compound	space group	case	functional	theoretical band gap E_g [eV]	observed
triclinic Pd2Pt	No. 2	-	DFT-HSE06	0.00	-
tetragonal CoNi5	No. 123	(101)-oriented surface, 11.9 Å slab	DFT-r2SCAN	0.00	-
trigonal Li3AcBi2	No. 164	(11-20)-oriented surface, 4.8 Å slab	DFT-HSE06	1.20	-
monoclinic CdGeBr4	No. 12	-	DFT-HSE06	3.32	-
orthorhombic Ag2CdSiTe4	No. 42	-	WC	0.26	-
orthorhombic BaPdPb3	No. 42	-	rMS-RPBEl	0.00	-
tetragonal Ra2TeH2	No. 139	-	r2SCAN0	3.48	-
tetragonal TiIr2Ga	No. 139	(100)-oriented surface, 8.1 Å slab	BLYP	0.00	-
L10 NbIr	-	(101)-oriented surface, 11.4 Å slab	HISS	0.00	bulk NbIr (phase not stated): band gap 0 eV (a metal, no gap)
monoclinic Sc3Au2Zn4	No. 12	-	r2SCAN+SOC	0.00	-
tetragonal Li2Cu2TiS4	No. 121	(001)-oriented surface, 5.6 Å slab	DFT-HSE06	2.79	-
rhombohedral ordered Cs0.25Rb0.75Au	No. 166	-	DFT-PBEsol	0.21	-
tetragonal ZrCd	No. 129	(100)-oriented surface, 9.2 Å slab	DFT-HSE06	0.00	-
Au6Cu5	Immm	(001) surface, 17.8 Å film	DFT-r2SCAN	0.00	-
hexagonal Nb2RhAl3	No. 194	(10-10)-oriented surface, 9.0 Å slab	DFT-r2SCAN	0.00	-
monoclinic Hg2SnGeAs2P2	No. 5	-	DFT-r2SCAN	0.00	-
monoclinic InGaSSe	No. 8	2D form, number of layers: 2	HSE06@PBE	2.29	-
Sc8FeCu2	C2/m	-	DFT (LDA)	0.00	-
InGa2BAs4	Cm	(010) surface, 5.9 Å film	DFT-HSE06	0.63	-
Zr2TaFe	P4mm	(110) surface, 10.9 Å film	DFT-r2SCAN	0.00	-
monoclinic Co4Pd3Pt	No. 8	-	BEEF-vdW	0.00	-
PtAg3	Pm-3m	(311) surface, 7.3 Å film	HSE03	0.00	-
orthorhombic FeAl	No. 74	-	DFT-HSE06	0.00	FeAl (Pm-3m): band gap 0 eV (metallic, no gap)
orthorhombic SrMgSi	No. 62	(100)-oriented surface, 3.9 Å slab	HSE12s	0.00	-